[DFT-PBEsol] ordered Sc₀.₆₂₅Al₀.₁₂₅In₀.₂₅N (No. 3), -1.5% biaxial strain in the (001) plane: lattice constant a = 5.408 Å, b = 6.210 Å, c = 5.520 Å, density = 5.623 g cm⁻³, avg. NN distance r_NN = 2.160 Å, minimum first-shell distance around In = 2.250 Å
[DFT-PBEsol] Sn2SiGeO8 (Pmmm), +1% biaxial strain in the (001) plane: lattice constant a = 3.039 Å, b = 6.479 Å, c = 6.512 Å, density = 6.037 g cm⁻³, avg. NN distance r_NN = 1.918 Å, minimum first-shell distance around Si = 1.825 Å
[DFT-PBE] ordered PbSn₂S₁.₅Se₁.₅ (No. 6): lattice constant a = 7.352 Å, b = 4.238 Å, c = 10.51 Å, density = 6.198 g cm⁻³, avg. NN distance r_NN = 2.881 Å, interaxial angle β in the conventional cell = 90.13 °
[DFT-PBE] potassium aluminum molybdate (KAlMo₂O₈) (No. 164): lattice constant a = 5.609 Å, c = 7.330 Å, density = 3.209 g cm⁻³, avg. NN distance r_NN = 1.879 Å, minimum first-shell distance around K = 2.967 Å, largest K–ligand distance in the first coordination shell = 3.799 Å [experimental value: a = 5.545, c = 7.07 Å, density = 3.42 g/cm³ (directly measured density)]
[DFT-PBE] W₃O₈ (No. 65): lattice constant a = 6.554 Å, b = 10.32 Å, c = 3.820 Å, density = 8.734 g cm⁻³, avg. NN distance r_NN = 1.926 Å
[DFT-PBE] Al3BN4 (Cmc21): lattice constant a = 6.030 Å, b = 10.42 Å, c = 4.763 Å, density = 3.281 g cm⁻³, avg. NN distance r_NN = 1.740 Å
[DFT-r2SCAN] copper chromium disulfide (CuCrS₂) (No. 160): lattice constant a = 3.512 Å, c = 18.34 Å, density = 4.568 g cm⁻³, avg. NN distance r_NN = 2.281 Å, minimum first-shell distance around S = 2.187 Å, largest S–ligand distance in the first coordination shell = 2.495 Å [experimental value: a = 3.482, c = 18.686 Å (diffraction)]
[DFT-PBE] TiMoRu2 (P4/mmm): lattice constant a = 2.990 Å, c = 6.586 Å, density = 9.760 g cm⁻³, avg. NN distance r_NN = 2.647 Å, minimum first-shell distance around Mo = 2.748 Å, largest Mo–ligand distance in the first coordination shell = 3.293 Å
[DFT-PBEsol] ordered PbZr₀.₅Ti₀.₅O₃ (No. 107), +1.5% biaxial strain in the (001) plane: lattice constant a = 5.754 Å, c = 8.157 Å, density = 7.988 g cm⁻³, avg. NN distance r_NN = 2.065 Å, minimum first-shell distance around Zr = 1.956 Å, largest Zr–ligand distance in the first coordination shell = 2.264 Å
[DFT-r2SCAN] ordered Si₀.₅Ge₂.₅N₄ (No. 6), +0.75% uniaxial strain along [001]: lattice constant a = 7.963 Å, b = 3.049 Å, c = 8.040 Å, density = 4.952 g cm⁻³, avg. NN distance r_NN = 1.806 Å, minimum first-shell distance around N = 1.737 Å
[DFT-r2SCAN] LuVS₄ (No. 141), -2% uniaxial strain along [110]: lattice constant a = 8.769 Å, c = 7.202 Å, density = 4.251 g cm⁻³, avg. NN distance r_NN = 2.233 Å, minimum first-shell distance around Lu = 2.754 Å, largest Lu–ligand distance in the first coordination shell = 2.833 Å
[DFT-PBE] Ir₅Sn₇ (No. 107): lattice constant a = 8.665 Å, c = 6.556 Å, density = 12.09 g cm⁻³, avg. NN distance r_NN = 2.674 Å, minimum first-shell distance around Sn = 2.626 Å, largest Sn–ligand distance in the first coordination shell = 3.278 Å
[r2SCAN+D3(BJ)] WMo₂VS₈ (No. 44), -2.4% biaxial strain in the (010) plane: lattice constant a = 3.094 Å, b = 24.55 Å, c = 5.362 Å, density = 5.572 g cm⁻³, avg. NN distance r_NN = 2.361 Å, minimum first-shell distance around S = 2.323 Å
[DFT-PBE] TaTiAl₂ (No. 139): lattice constant a = 3.999 Å, c = 8.214 Å, density = 7.151 g cm⁻³, avg. NN distance r_NN = 2.828 Å
[DFT-PBEsol] Pt₃PdGeSi₃ (No. 6): lattice constant a = 5.617 Å, b = 3.591 Å, c = 6.017 Å, density = 11.61 g cm⁻³, avg. NN distance r_NN = 2.441 Å, interaxial angle β in the conventional cell = 90.12 °
[DFT-PBEsol] niobium arsenide (NbAs) (No. 109), +2% biaxial strain in the (110) plane: lattice constant a = 3.461 Å, c = 11.83 Å, density = 7.871 g cm⁻³, avg. NN distance r_NN = 2.603 Å, minimum first-shell distance around Nb = 2.603 Å, largest Nb–ligand distance in the first coordination shell = 2.666 Å [experimental value: unstrained NbAs (I41md): a = 3.453, c = 11.672 Å; unstrained NbAs (tetragonal, I41md): density = 7.93 g/cm³]